Ti2NP (#160) | r²SCAN | near-Fermi-level density of states (DOS, window half-width ≈ 0.2 eV) 0.133 states/eV per atom | direction-averaged Drude plasma frequency 1.875 eV | ωp (basal plane) 1.930 eV | c-axis unscreened plasma energy 1.760 eV | orientation-averaged ρλ product 59.69 10⁻¹⁶ Ω m² | in-plane ρλ product 56.75 10⁻¹⁶ Ω m²
germanium (Ge) (#55) | GGA-PBEsol | lowest zone-center optical phonon frequency (negative if imaginary) 48.51 cm⁻¹ | mean κ_lat (T = 300 K) 18.50 W/m-K | mean phonon thermal conductivity κph at 300 K, excluding phonon-isotope scattering 19.61 W/m-K; vs lab value: Ge (phase not stated): thermal conductivity 60 W/(m K) (300 K, n-type, resistivity 1.89e-6 ohm m)
ZrNbSi2 (#11) | GGA-PBEsol | elastic Debye temperature θD 531.2 K
CdHg3Te2Se2 (#5) | MS2 (remark: doubtful: it includes the strain energy of another functional's geometry) | heat of formation -0.24 eV atom⁻¹
GaSb2O4Br (#123) | r²SCAN | heat of formation -1.40 eV atom⁻¹
LiK2AlCl6 (#225) | GGA-PBEsol | V/N 22.7 Å3/atom
YFAt2 (#8) | LDA | V/N 28.1 Å3/atom
CaCdSn (#186) | MACE-MPA-0 (machine-learned potential) | lowest zone-center optical phonon frequency (negative if imaginary) 64.36 cm⁻¹
GePtO4 (#10) | r²SCAN-L (remark: doubtful) | reciprocal of the direction-averaged inverse hole effective mass 1.745 m0
BiSb3S4Se2 (#8) | optPBE-vdW | V/N 27.2 Å3/atom
TaW3Mo4 (#47), with the lattice vectors of TaNb3Mo4 | r²SCAN | near-Fermi-level density of states (DOS, window half-width ≈ 0.2 eV) 0.490 states/eV per atom
CdI2-type silicon disulfide, under uniaxial strain of +1.5% in the [11-20] direction | r²SCAN+D3(BJ) (remark: without LO-TO splitting) | highest phonon wavenumber at q = 0 (without LO–TO splitting) 572 cm⁻¹; vs lab value: unstrained SiS2 (bulk chain structure of edge-sharing tetrahedra, Ibam): highest zone-centre phonon 630 cm⁻¹ (Raman)
ZrP (Fm-3m) | GGA-PBEsol | near-Fermi-level density of states (DOS, window half-width ≈ 0.4 eV) 0.433 states/eV per atom
AgCuGa2O4 (#187) | HSE | heat of formation -1.36 eV atom⁻¹
L10 TaIr, under uniaxial strain of +0.5% in the [100] direction | HSE | V/N 15.8 Å3/atom; vs lab value: unstrained TaIr (Pmma): volume 15.47 Å³/atom (diffraction)
Pb2TiS3Se3 (#156), with the lattice vectors of Sn2TiS3Se3 | HSE06+D3(BJ) | near-Fermi-level density of states (DOS, window half-width ≈ 0.2 eV) 0.060 states/eV per atom
LuCu2 (#227), with the lattice vectors of LuIr2 | rMS-RPBEl | calculated band gap 0.00 eV; vs lab value: unstrained LuCu2 (Imma): band gap 0 eV (a metal, no gap)
KRhS2 (#166) | GGA-PBEsol (remark: without LO-TO splitting) | highest phonon wavenumber at q = 0 (without LO–TO splitting) 329 cm⁻¹
SnSi4C (Imm2), at 12 GPa | HSE | V/N 16.7 Å3/atom
B7P4Sb3 (#160) | PET-OMAD-S (machine-learned potential) | bulk elastic modulus 132 GPa
Pb3ZnS4 (P4/mmm) | PET-OMat-S (machine-learned potential) | bulk elastic modulus 45 GPa
InAl3P4 (P3m1) | GGA-PBEsol | V/N 21.6 Å3/atom
BaRuAs (P4/nmm), +2% biaxial strain in the (001) plane, other dimensions held | r²SCAN | average distance from each atom to its closest neighbor 2.774 angstrom | shortest center-to-vertex distance in the Ru coordination polyhedron 2.459 angstrom | longest Ru bond length in the first coordination shell 2.459 angstrom
TaPtAl (F-43m) | M06-2X | calculated band gap 3.63 eV